Calculated properties

3R-MoSSe, sheet, 1 layer
functional: revTPSS
remark: doubtful
electron affinity: 3.65 eV

MoWS4, sheet
functional: GGA-PBE
mean distance to the nearest neighbour: 2.414 Å
height between the outermost atoms: 3.135 Å
lattice constant a: 3.185 Å
lattice constant b: 5.517 Å
mean distance from S to its 3 nearest neighbours: 2.416 Å

AuCu3-type In3Sc in No. 221
functional: GGA-PBEsol
lattice constant a: 4.450 Å
observed: a = 4.46 Å (diffraction)

ZrHf6C4N3 in No. 160, B substituting for C (B_C) (site 1 of 4), 8.33% B
functional: GGA-PBEsol
density of states within about 0.4 eV of the Fermi level: 0.212 states/eV per atom